Computed values

## Na$_{3}$Fe$_{3}$PtO$_{8}$ (space group R$\bar{3}$m)
PBEsol results
remark: not the ground state; doubtful: the cells may be in different spin or electronic states, so their differences needn't come from the stated change
total magnetic moment per atom: 0.93 μ_B/atom

## ordered CdS$_{0.6}$Se$_{0.4}$ (space group Cm), ε$_{biax}$ = +3% in the (001) plane
PBE results
cell volume per atom: 28.0 Å³/atom

## Hf$_{2}$PtCu (space group P4/mmm)
SevenNet-l3i5 (machine-learned potential) results
enthalpy of formation: -0.59 eV per atom

## Zr4CdAlC2 (space group P-6m2)
PBEsol results
density of states N(E) averaged over approximately E$_{F}$ ± 0.2 eV: 0.583 states/eV per atom

## KTiAsCl$_{2}$ (space group P$\bar{6}$m2)
LDA results
remark: doubtful: it includes the strain energy of another functional's geometry
enthalpy of formation: -1.29 eV per atom

## PbCdSnTe3 (space group Cm), +4.5% uniaxial strain along [100]
PBE results
cell volume per atom: 34.3 Å³/atom

## ScIn$_{2}$AlO$_{6}$ (space group R3)
B3LYP results
computed band gap E$_{g}$: 4.87 eV

## ScVAs2Cl2 (space group Pm)
PBE+D3(BJ) results
average Sc-site bond length (6 nearest neighbors): 2.603 Å

## ZnIn2Te4 (space group I-4), +1% biaxial strain in the (001) plane
LDA results
a-axis lattice constant: 6.100 Å
lattice parameter c: 12.05 Å
crystal density: 5.967 g cm⁻³
⟨d$_{NN}$⟩: 2.675 Å
shortest Zn–X distance (X in the first shell): 2.629 Å
distance from zinc to the furthest atom in its first coordination sphere: 2.629 Å
observed: unstrained ZnIn2Te4 (defect chalcopyrite, I-4): a = 6.122, c = 12.24 Å (298 K), density 5.83 g/cm³

## HfNb$_{4}$C$_{2}$N$_{3}$ (space group R3m), pressurized to 8 GPa
PBEsol results
cell volume per atom: 10.6 Å³/atom

## SnHfO$_{3}$ (space group R$\bar{3}$), ε$_{biax}$ = +3% in the (0001) plane
rev-vdW-DF2 results
computed E$_{g}$ (direct): 3.274 eV

## ZrSSe (space group P3m1)
r2SCAN+rVV10 results
cell volume per atom: 24.2 Å³/atom

## Ba$_{2}$CaTi$_{3}$O$_{9}$ (space group Cmmm)
MACE-MPA-0+D3(BJ) (machine-learned potential) results
arithmetic mean of the Voigt and Reuss shear moduli: 100.3 GPa
VRH Young's modulus: 254.4 GPa
isotropic Poisson ratio (VRH): 0.268
polycrystalline longitudinal elastic wave velocity v$_{l}$: 7.679 km/s
v$_{t}$ (polycrystal): 4.322 km/s
θ$_{D}$^el: 618.2 K

## Nb$_{2}$AlC MAX phase, ε$_{biax}$ = +1.6% in the (11$\bar{2}$0) plane
PBEsol results
out-of-plane strain normal to (11$\bar{2}$0): -1.013 %

## W$_{4}$CoNi (space group R$\bar{3}$m)
EAM (force field) results
remark: doubtful: it relaxed to a cell whose proportions differ from the given one's by over 8%; without LO-TO splitting
highest Γ-point phonon frequency: 261 cm-1

## Ba$_{3}$NP (space group Pm$\bar{3}$m), in the unit cell of Sr$_{3}$NP
MACE-MPA-0 (machine-learned potential) results
remark: without LO-TO splitting
highest Γ-point phonon frequency: 225 cm-1

## w-BN (space group P6$_{3}$mc), -1.5% strain applied along the [11$\bar{2}$0] axis
non-SCC DFTB (tight binding) results
cell volume per atom: 6.3 Å³/atom
observed: unstrained BN (F-43m): volume 5.91 Å³/atom (diffraction)

## MoCrSe$_{6}$ (space group Pm), pressurized to 3 GPa
r2SCAN results
density of states N(E) averaged over approximately E$_{F}$ ± 0.2 eV: 0.273 states/eV per atom

## CaF$_{2}$ (space group Fm$\bar{3}$m)
PBE results
cell volume per atom: 13.9 Å³/atom
observed: volume 13.58 Å³/atom (diffraction)

## Cs$_{2}$MnS$_{2}$ (space group Ibam)
LDA results
enthalpy of formation: -0.95 eV per atom

## ordered MgSe$_{0.5}$Te$_{0.5}$ (space group R3m)
HSE06@PBE results
computed band gap E$_{g}$: 2.52 eV

## CaTiO$_{3}$ (space group R3m)
PBE results
cell volume per atom: 11.9 Å³/atom
observed: CaTiO3 (Pnma): volume 11.18 Å³/atom (298 K, diffraction)

## PtCoFe$_{6}$ (space group R$\bar{3}$m)
PET-OMat-S (machine-learned potential) results
cell volume per atom: 12.3 Å³/atom

## K$_{2}$AgCoF$_{6}$ (space group Fm$\bar{3}$m)
r2SCAN results
total magnetic moment per atom: 0.37 μ_B/atom